Ga4Br7 (R-3m, rhombohedral), +1.5% isotropic strain within the (0001) plane by r2SCAN meta-GGA → lattice constant a 7.473 Å, lattice constant c 44.79 Å, density 3.855 g/cm³, mean distance to the nearest neighbour 2.571 Å, shortest distance from Br to its first shell of neighbours 2.328 Å, longest distance from Br to its first shell of neighbours 2.554 Å
VMn2Si (Fm-3m) by GGA-PBEsol → lattice constant a 5.601 Å, density 7.140 g/cm³, mean distance to the nearest neighbour 2.425 Å
orthorhombic MnCoSi (Pnma, orthorhombic) by GGA-PBE → lattice constant a 5.720 Å, lattice constant b 3.649 Å, lattice constant c 6.853 Å [lab value: a = 5.857, b = 3.688, c = 6.856 Å (diffraction, on the paper's own axes)]
TiV2NbO8 (Cmmm, orthorhombic), -1.5% isotropic strain within the (001) plane by GGA-PBEsol → lattice constant a 6.416 Å, lattice constant b 6.437 Å, lattice constant c 5.935 Å, density 5.022 g/cm³, mean distance to the nearest neighbour 1.935 Å, shortest distance from V to its first shell of neighbours 1.906 Å
Ba2SnPbO6 (P4/mmm, tetragonal), at p = 8 GPa by r2SCAN meta-GGA → lattice constant a 4.143 Å, lattice constant c 8.296 Å, density 8.123 g/cm³, mean distance to the nearest neighbour 2.219 Å, shortest distance from Ba to its first shell of neighbours 2.903 Å, longest distance from Ba to its first shell of neighbours 2.960 Å
PdNiGe2 (P21/m, monoclinic), +4.5% isotropic strain within the (010) plane by GGA-PBE → lattice constant a 5.863 Å, lattice constant b 3.311 Å, lattice constant c 6.378 Å, density 8.325 g/cm³, mean distance to the nearest neighbour 2.446 Å, shortest distance from Pd to its first shell of neighbours 2.556 Å
YBi2O4Cl (P4/mmm, tetragonal) by GGA-PBE → lattice constant a 3.895 Å, lattice constant c 9.084 Å, density 7.304 g/cm³, mean distance to the nearest neighbour 2.414 Å [lab value: a = 3.85, c = 8.884 Å (synchrotron powder XRD)]
Mo3Ru3Co (R3m, rhombohedral), +3% isotropic strain within the (0001) plane by GGA-PBEsol → lattice constant a 2.780 Å, lattice constant c 45.12 Å, density 10.72 g/cm³, mean distance to the nearest neighbour 2.650 Å, shortest distance from Mo to its first shell of neighbours 2.617 Å, longest distance from Mo to its first shell of neighbours 2.780 Å
Ni11Ge2Se4 (P4mm) by rev-vdW-DF2 → lattice constant a 3.602 Å, lattice constant c 18.15 Å, density 7.803 g/cm³, mean distance to the nearest neighbour 2.387 Å, shortest distance from Ni to its first shell of neighbours 2.289 Å, longest distance from Ni to its first shell of neighbours 2.635 Å
VSn3S8 (P2/m, monoclinic), +0.75% axial strain in the [100] direction by PBE+D3(BJ) → lattice constant a 6.349 Å, lattice constant b 3.563 Å, lattice constant c 11.20 Å, density 4.349 g/cm³, mean distance to the nearest neighbour 2.491 Å, shortest distance from S to its first shell of neighbours 2.369 Å
TiAl (P-6m2, hexagonal), +1.6% isotropic strain within the (11-20) plane by GGA-PBE → lattice constant a 2.901 Å, lattice constant c 4.719 Å, density 3.680 g/cm³, mean distance to the nearest neighbour 2.824 Å, shortest distance from Ti to its first shell of neighbours 2.824 Å, longest distance from Ti to its first shell of neighbours 2.901 Å [lab value: unstrained TiAl (P4/mmm): density = 3.9 g/cm³]
Co3ZnFe8O16 (P-4m2) by PBE+U → lattice constant a 6.026 Å, lattice constant c 8.525 Å
NbWSe4 (P-3m1, trigonal) by PBE+D3(BJ) → lattice constant a 3.348 Å, lattice constant c 25.36 Å, density 7.996 g/cm³, mean distance to the nearest neighbour 2.564 Å
LiInF4 (R-3m, rhombohedral), at p = 2.5 GPa by GGA-PBE → lattice constant a 3.819 Å, lattice constant c 16.68 Å, density 4.676 g/cm³, mean distance to the nearest neighbour 2.109 Å, mean distance from the In site to its 8 nearest neighbours 2.221 Å
Hf3ZrO8 (Immm) by GGA-PBE → lattice constant a 6.470 Å, lattice constant b 6.883 Å, lattice constant c 6.891 Å, density 8.167 g/cm³, mean distance to the nearest neighbour 2.096 Å
CuFeOS (P4/nmm, tetragonal) by rev-vdW-DF2 → lattice constant a 3.835 Å, lattice constant c 7.579 Å, density 4.990 g/cm³, mean distance to the nearest neighbour 2.156 Å [lab value: a = 3.822, c = 8.645 Å (296 K, diffraction)]
TaWSe4 (P-6m2, hexagonal) by PBE+D3(BJ) → lattice constant a 3.363 Å, lattice constant c 12.55 Å, density 9.195 g/cm³, mean distance to the nearest neighbour 2.565 Å [lab value: W0.50Ta0.50Se2 (alloy, CdCl2 type, R-3m): density = 8.999 g/cm³ (powder, X-ray density)]
ordered Mg0.5Cd0.5F2 (Cmmm, orthorhombic), +0.5% isotropic strain within the (001) plane by GGA-PBEsol → lattice constant a 6.998 Å, lattice constant b 7.004 Å, lattice constant c 3.227 Å, density 4.467 g/cm³, mean distance to the nearest neighbour 2.039 Å, shortest distance from Cd to its first shell of neighbours 2.220 Å
ScZnAlO4 (R3m, rhombohedral), -2% isotropic strain within the (0001) plane by GGA-PBEsol → lattice constant a 3.154 Å, lattice constant c 25.70 Å, density 4.530 g/cm³, mean distance to the nearest neighbour 1.917 Å, shortest distance from Zn to its first shell of neighbours 1.945 Å, longest distance from Zn to its first shell of neighbours 1.961 Å
TlI, atomically thin sheet by r²SCAN+rVV10 → lattice constant a 4.908 Å, mean distance to the nearest neighbour 3.278 Å, shortest distance from Tl to its first shell of neighbours 3.278 Å, longest distance from Tl to its first shell of neighbours 3.480 Å
Fe2Co2PtNi (Amm2), +1.2% biaxial strain in the (010) plane by GGA-PBEsol → lattice constant a 3.555 Å, lattice constant b 3.592 Å, lattice constant c 10.97 Å, density 11.46 g/cm³, mean distance to the nearest neighbour 2.520 Å, shortest distance from Fe to its first shell of neighbours 2.510 Å
ordered Ge1.5Si1.5N4 (Imm2, orthorhombic), -1% isotropic strain within the (001) plane by GGA-PBE → lattice constant a 5.622 Å, lattice constant b 5.646 Å, lattice constant c 8.114 Å, density 5.340 g/cm³, mean distance to the nearest neighbour 1.863 Å, shortest distance from Ge to its first shell of neighbours 1.862 Å
ferroelectric LiTaO3 (R3c, rhombohedral), -1.2% isotropic strain within the (0001) plane by GGA-PBE → lattice constant a 5.131 Å, lattice constant c 14.03 Å, density 7.348 g/cm³, mean distance to the nearest neighbour 1.946 Å, shortest distance from Li to its first shell of neighbours 2.029 Å, longest distance from Li to its first shell of neighbours 2.296 Å [lab value: LiTaO3 (R3c): a = 5.155, c = 13.784 Å (undoped, melt Li/Ta 0.951, powder X-ray diffraction); unstrained LiTaO3 (R3c): density = 7450 kg/m³ (single crystal, trigonal 3m)]
KNbO3 (P4mm), -1.6% biaxial strain in the (001) plane by GGA-PBE → lattice constant a 3.930 Å, mean distance to the nearest neighbour 2.079 Å, shortest distance from Nb to its first shell of neighbours 1.809 Å, longest distance from Nb to its first shell of neighbours 1.990 Å [lab value: unstrained KNbO3 (tetragonal, P4mm): a = 3.997, c = 4.064 Å (phase above 224 C)]